{"formula": "ScInN2", "sg": "P4/mmm", "xc": "PBE", "volume [Å³ per atom]": 12}
{"formula": "HfCr2N3", "sg": "I4/mmm", "xc": "r²SCAN", "net moment [μB per atom]": 1.0}
{"formula": "ZrO2", "sg": "Pca21", "xc": "LDA", "calculated band gap [eV]": 3.8, "expt.": "ZrO2 (P21/c): band gap = 5.5 eV"}
{"formula": "orthorhombic Zr3SnS8", "sg": "Imm2, #44", "xc": "GFN1-xTB (tight binding)", "remark": "doubtful: it relaxed to a cell whose proportions differ from the given one's by over 8%", "density of states within about 0.4 eV of the Fermi level [states/eV per atom]": 0.433}
{"formula": "orthorhombic silver sulfate", "sg": "Fddd, #70", "case": "(100)-plane biaxial strain: -3%, cell clamped out of plane", "xc": "mBJ", "remark": "doubtful", "hole mass (harmonic mean over directions) [m_e]": 1.797}
{"formula": "cubic ordered Sn0.375Ge0.625", "sg": "P-43m, #215", "xc": "LDA", "volume [Å³ per atom]": 27}
{"formula": "tetragonal PdCoSi2", "sg": "P4/mmm, #123", "xc": "r²SCAN", "remark": "doubtful: it includes the strain energy of another functional's geometry", "energy of formation [eV per atom]": -0.2}
{"formula": "orthorhombic Na9Sn4", "sg": "Cmcm, #63", "xc": "r²SCAN", "energy of formation [eV per atom]": -0.2}
{"formula": "orthorhombic KLuTi2O6", "sg": "Amm2, #38", "xc": "PBE", "remark": "without LO-TO splitting", "top optical phonon [cm⁻¹]": 743}
{"formula": "cubic SrTiO3", "sg": "Pm-3m", "case": "at 4 GPa", "xc": "GW (G₀W₀@PBE)", "calculated band gap [eV]": 3.4, "expt.": "SrTiO3 (cubic perovskite, Pm-3m) at ambient pressure: band gap = 3.2 eV"}
{"formula": "tetragonal Sr2HfSnO6", "sg": "P4/m, #83", "xc": "PBEsol", "lattice constant a [Å]": 5.692, "lattice constant c [Å]": 4.132, "density [g/cm³]": 7.051, "mean distance to the nearest neighbour [Å]": 2.168}
{"formula": "monoclinic Li2N2S3O3", "sg": "C2, #5", "xc": "LDA", "remark": "doubtful: the gap is so narrow that the bands may be inverted", "mean electron mass [electron masses]": 1.08}